First-principles data

Task: estimate the r²SCANh result for trigonal TeP₂O₆F₂ (P-3) ((0001) in-plane biaxial strain of +0.5%).
Answer: calculated band gap 5.0 eV

Q: What does PET-MAD-S 1.6 (machine-learned potential) give for monoclinic LiO (lithium peroxide) (C2/m) (at 1.5 GPa)?
A: The mean lattice thermal conductivity at 300 K is 11.36 W/(m K) and the mean lattice thermal conductivity at 300 K with a single isotope of each element is 11.46 W/(m K).

Q: What does DFT (PBEsol) give for rhombohedral TiSiC₂ (R3m) (at 3 GPa)?
A: The lowest optical phonon at the zone centre (negative if imaginary) is 161.8 cm⁻¹, the mean lattice thermal conductivity at 300 K is 107.2 W/(m K), the lattice thermal conductivity across the c axis at 300 K is 131.7 W/(m K), the lattice thermal conductivity along the c axis at 300 K is 58.19 W/(m K) and the mean lattice thermal conductivity at 300 K with a single isotope of each element is 118.9 W/(m K).

Q: What does DFT (r2SCAN) give for trigonal NbW₃Mo₂C₃ (P3m1)?
A: The resistivity from phonons at 300 K (in the basal plane) is 18.04 μΩ cm, the resistivity from phonons at 300 K (along c) is 13.81 μΩ cm, the electron-phonon coupling constant λ is 0.459 and the electrons' mean free path at 300 K is 6.615 nm.

Task: estimate the LDA (VWN) result for AgRuAu2 (I-4m2).
Answer: net magnetic moment 0.4 μB per atom

In the lab, Sr2Sn (Pnma) shows a volume of 37.94 Å³/atom (diffraction).
Task: estimate the SCAN result for cubic Sr₂Sn (Fm-3m).
Answer: volume 42 Å³ per atom

In experiments on Hf2InC (P63/mmc) at ambient pressure, the resistivity is 20 μΩ cm (polycrystal, 295 K).
Q: What does DFT (PBEsol) give for hafnium indium carbide MAX phase (at 8 GPa)?
A: The resistivity from phonons at 300 K (in the basal plane) is 8.160 μΩ cm, the resistivity from phonons at 300 K (along c) is 37.93 μΩ cm, the electron-phonon coupling constant λ is 0.155 and the electrons' mean free path at 300 K is 17.31 nm.

Task: estimate the hybrid DFT (HSE06) result for hexagonal Au₂B (P6₃/mmc).
Answer: calculated band gap 0.0 eV

Task: estimate the DFT (r2SCAN) result for tetragonal Zr₂TiCu (P4/mmm).
Answer: volume 19 Å³ per atom

Q: What does DD-r²SCANH give for tetragonal Cs₂MgSnTe₄ (I-42m)?
A: The calculated smallest direct gap is 2.715 eV.

Q: What does DFT (r2SCAN) give for Ni5Al3 (Cmmm) (+3% biaxial strain in the (010) plane)?
A: The longest distance from Ni to its first shell of neighbours is 2.981 Å and the strain normal to the (010) plane is -3.419 %.

Task: estimate the hybrid DFT (HSE06) result for rhombohedral Mo₃N₂ (R-3m).
Answer: calculated band gap 0.0 eV

Task: estimate the SevenNet-0 (machine-learned potential) result for hexagonal FeNiAs (P-62m) (remark: not the ground state).
Answer: elastic constant C44 8.33 GPa, Poisson's ratio (Hill average) 0.431, longitudinal speed of sound in a polycrystal 3.995 km/s, transverse speed of sound in a polycrystal 1.388 km/s and elastic Debye temperature 202.5 K

Q: What does DFT (r2SCAN) give for rhombohedral NaNbO₂ (R3m)?
A: The mean electron effective mass is 1.15 electron masses.

Task: estimate the PET-OMAD-S (machine-learned potential) result for rhombohedral YSc₂AlN₄ (R3m).
Answer: shear modulus (Hill average) 126.8 GPa, Young's modulus (Hill average) 312.7 GPa, elastic constant C11 374.2 GPa, elastic constant C12 120.4 GPa, elastic constant C13 89.75 GPa and elastic constant C33 411.7 GPa

Task: estimate the RPA@r²SCAN result for Al4Si (I4/m).
Answer: formation energy 0.1 eV per atom